First-principles data

Compound & Space group & Case & Method & Computed band gap [eV] & experiment \\
\hline
TaWMoAs2P & Cm & - & RPBE & 0.00 & - \\
Ni3Pd5Ag2Cu2In4 & Cm & - & PBE & 0.00 & - \\
CuGaO2 & Pna21, no. 33 & - & PBEsol & 0.17 & optical gap = 1.47 eV (at an unstated temperature, by diffuse reflectance, on a powder) \\
Ti2PbBiO6 & R3 & sheet, 1 layer & r2SCAN & 0.00 & - \\
3C-CSi(110) & F-43m, no. 216 & 12.4 Å film, hydrogen-capped & HSE06@PBE & 2.76 & bulk CSi (3C, F-43m): band gap = 2.36 eV (300 K) \\
AlGaN2(11-20) & R3m, no. 160 & 4.7 Å film & PBE & 1.30 & - \\
CsPbIBr2 & P4/mmm & - & GLLB-SC & 2.58 & - \\
CrB-type CaSi(001) & - & 5.8 Å film & PBE+D3(BJ) & 0.00 & - \\
pyrite-type PdSe2(100) & - & 12.4 Å film & LDA & 0.00 & bulk PdSe2 (layered pentagonal, Pbca): band gap = 0.5 eV (optical transmission and reflection) \\
4H-Cu & P63/mmc & (10-10) surface, 8.9 Å film & rSCAN & 0.00 & bulk Cu (phase not stated): band gap = 0 eV (a metal, no gap) \\
4H-S2Sn & - & freestanding sheet, 4 layers & HSE06@PBE & 2.03 & bulk S2Sn (4-layer polytype, P63mc): band gap = 2.22 eV (optical absorption) \\
MgCd5SSe2Te3 & Cm & - & HSE06@PBE & 1.21 & - \\